Simulation summary

According to DFT (LDA), CaZn (Cmcm) has a DOS near EF (about ±0.2 eV) of 0.828 states/eV per atom.
At the DFT (LDA) level, Nb₆FeSn₂ (P6̄2m, no. 189) (remark: doubtful: it includes the strain energy of another functional's geometry) shows a formation enthalpy of -0.12 eV per atom.
At the DFT-r2SCAN level, CaCo₂P₂ (I4/mmm, no. 139) shows a net magnetization of 0.28 μB/atom.
In experiments on CBr4 (C2/c) at ambient pressure, the volume is 31.88 Å³/atom (diffraction). According to HSE06+D3(BJ), carbon tetrabromide phase II (at 8 GPa) has a volume of 21.2 Å3/atom.
At the TASK level, Pt₆FeCo₅ (Immm, no. 71) shows a DOS near EF (about ±0.4 eV) of 0.854 states/eV per atom, an electron spin polarization in an energy window around EF of -73.65 % and a largest on-site spin moment of 3.471 μB.
At the MN12-SX level, CsKBa₂Sb₂ (P6̄m2, no. 187) shows a calculated bandgap energy of 0.96 eV.
According to DFT-r2SCAN, Mo₂GaC (P6̄m2, no. 187) has a volume of 13.1 Å3/atom.
At the MACE-MPA-0 (machine-learned potential) level, Cu₂CdSnSeTe₃ (Cm, no. 8) (-2% uniaxial strain along [100]) shows a volume of 29.5 Å3/atom.
At the DFT-HSE06 level, AlGa₃Si₄O₁₄ (P1, no. 1) shows a calculated direct gap Eg,dir of 6.139 eV.
Experimentally, TeO2 (Pbca) has an optical gap of 3.7 eV (optical absorption). According to r2SCAN+D3(BJ), beta-TeO2 (Pbca) has a calculated bandgap energy of 2.57 eV.
According to r2SCAN+D3(BJ), Nb2WMoO8 (Cmmm) has a DOS near EF (about ±0.4 eV) of 0.284 states/eV per atom, an electron spin polarization in an energy window around EF of -35.49 % and a largest on-site spin moment of 1.442 μB.
At the PBEsol+U level, Li₂MnSnS₄ (Pc, no. 7) shows a calculated bandgap energy of 1.90 eV.
According to DFT-HSE06, InAlO₃ (R3c, no. 161) (-3% biaxial strain in the (10-10) plane, other dimensions held) has a calculated bandgap energy of 4.34 eV.
At the PET-MAD-S 1.6 (machine-learned potential) level, Ru4AgGa5 (P4/mmm) (remark: without LO-TO splitting) shows a highest Γ-point phonon frequency of 234 cm^-1.
According to PET-MAD-S 1.6+D3(BJ) (machine-learned potential), C₁₂H₄F₄Cl₂O₂ (P1̄, no. 2) (remark: without LO-TO splitting) has a highest Γ-point phonon frequency of 3208 cm^-1.
According to DFT-PBEsol, TiVO₄ (P2₁2₁2₁, no. 19) has an a of 5.082 Å, a unit cell dimension b of 5.377 Å, a c-axis lattice parameter of 9.018 Å, a calculated density of 4.389 g/cm³ and an average nearest-neighbor distance of 1.841 Å.
According to HSEsol, WPd5Te (P4/mmm) has a calculated bandgap energy of 0.00 eV.
At the LAK level, Pb₂HgSnTe₄ (P2/m, no. 10) shows a calculated bandgap energy of 0.00 eV.
According to SOGGA, Ag₅PO₄F₂ (Amm2, no. 38) (+1.5% uniaxial strain along [100]) has a ΔE vs. the undeformed cell of 0.577 meV per atom and an axial stress under uniaxial loading (tensile positive) of 0.861 GPa.
According to DFT-PBEsol, Ca₅Al₄Sn (P4/mmm, no. 123) has a volume of 25.2 Å3/atom.
According to DFT-r2SCAN, RuIrNi₄Al₂C (P4/mmm, no. 123) (+3.6% uniaxial strain along [110]) has a volume of 11.7 Å3/atom.
In the lab, ZnSe (F-43m) shows a formation enthalpy of -163 kJ/mol (298 K). At the DFT-r2SCAN level, zinc selenide (R3̄m, no. 166) (remark: doubtful: it includes the strain energy of another functional's geometry) shows a formation enthalpy of -0.70 eV per atom.
According to MACE-MPA-0 (machine-learned potential), Sc₂TaNbO₈ (Pnc2, no. 30) (+1.2% biaxial strain in the (001) plane) has a volume of 12.1 Å3/atom.
At the PBEsol+DMFT level, Ni₃Sb (Pm3̄m, no. 221) shows a largest long-lived d-shell local moment in the paramagnetic state of 0.097 μB, a maximum instantaneous local moment of a d shell of 0.982 μB and an effective mass enhancement of 1.498.
According to TPSS, SrScAg2Ga2 (P-3m1) (+2.25% uniaxial strain along [0001]) has a volume of 22.5 Å3/atom.
At the DFT-r2SCAN level, Ta₃Nb₂Fe (Cmmm, no. 65) (no spin) shows a volume of 16.7 Å3/atom.
According to HISS, Cu₄LiAl (C2/m, no. 12) (+2% uniaxial strain along [001], other dimensions held) (remark: doubtful: it relaxed to a cell whose proportions differ from the given one's by over 8%) has a DOS near EF (about ±0.2 eV) of 0.225 states/eV per atom, a ΔE vs. the undeformed cell of 2.110 meV per atom and an axial stress under uniaxial loading (tensile positive) of 2.533 GPa.
According to DFT-r2SCAN, PtNi₂Ga (I4̄m2, no. 119) (at 10 GPa) has an a of 3.700 Å, a c-axis lattice parameter of 6.992 Å, a calculated density of 13.26 g/cm³, an average nearest-neighbor distance of 2.545 Å, a minimum distance from Ga to its nearest neighbors of 2.545 Å and a distance from gallium to the furthest atom in its first coordination sphere of 2.616 Å.
According to DFT-PBEsol, Ag₃PSe₄ (Pmn2₁, no. 31) (-1.5% biaxial strain in the (001) plane) has a mh* (harmonic average over directions) of 0.749 m₀, a ΔE vs. the undeformed cell of 2.927 meV per atom and an average in-plane stress (σxx + σyy)/2 (tensile > 0) of -1.305 GPa.
According to rev-vdW-DF2, Sn3TeS3Se2 (P3m1) has a volume of 25.5 Å3/atom.
At the WC level, Ti₉In₂GaN₃ (P3̄m1, no. 164) (remark: doubtful: it includes the strain energy of another functional's geometry) shows a formation enthalpy of -1.00 eV per atom.
At the evGW@r2SCAN level, SiC₂N₄ (Pn3̄m, no. 224) (+3.6% biaxial strain in the (111) plane, other dimensions held) shows a photon energy at which the absorption coefficient reaches 10 μm⁻¹ of 8.331 eV, a reflectivity R(λ = 589 nm) of 3.727 %, a refractive index at 589 nm of 1.478, an imaginary part of the refractive index at 589 nm of 0.000, a refractive index at 193 nm of 1.675 and an imaginary part of the refractive index at 193 nm of 0.000.